r2SCAN gives Li8Cu3AlSi4 (P-43m) a cell volume per atom of 13 Å^3/atom. r2SCAN gives the ScTi2B6(10-12) surface (P6/mmm) a work function of 4.0 eV. r2SCAN+rVV10 gives lithium niobite (P6_3/mmc) a ρ of 5.80 g/cm3, an E_compound − E_competing phases of -124 meV/atom and an E_coh per atom of 6.18 eV per atom. r2SCAN predicts that Lu2FeCo3 (P4_332) has an enthalpy of formation of -0.2 eV per atom. r2SCAN+U predicts that AlMoO4 (Cmmm) has a ρ of 5.17 g/cm3. HSE06 predicts that calcium metastannate (R-3) has a theoretical minimum direct energy gap of 5.07 eV and a theoretical band gap with SOC of 4.80 eV. Measurements on it find a band gap of 4.4 eV (powder, optical absorption). HSE06 gives CsGa11Sb12 (C2) a theoretical band gap of 1.0 eV. HSE06 with spin-orbit coupling where it matters, averaged at 300 K, over all directions predicts that RhSiSe (Pbca) has a ⟨mh*⟩ (HSE06) of 0.50 m₀. linear response in r2SCAN predicts that Ti4NbN5 (I4/m) has an electron-phonon mass enhancement parameter λ of 0.86. r2SCAN predicts that ZrNbC2 (P-3m1) has a total magnetic moment per atom of 0.0 Bohr magnetons per atom. PBEsol gives RuZn5 (P-62m) a ρ of 8.77 g/cm3, an E_compound − E_competing phases of 103 meV/atom and a density of states at the Fermi energy of 0.41 per eV per atom. r2SCAN predicts that YMg3Hf12C4N12 (Fmm2) has a cell volume per atom of 12 Å^3/atom. r2SCAN+rVV10 predicts that AlSi2P (R3m) has an enthalpy of formation of -0.3 eV per atom. r2SCAN+U, with HSE06's ε∞ predicts that Nb6V3O11 (P-3m1) has a low-frequency dielectric constant of 16. r2SCAN gives LiAl2F7 (C2/c) (temperature: 300, grain: 20) a phonon thermal conductivity along the c axis at 300 K from r2SCAN Boltzmann transport calculations of 6.08 W/m·K. HSE06 predicts that Ag2ScInTe4 (I-42m) has a theoretical band gap of 1.5 eV.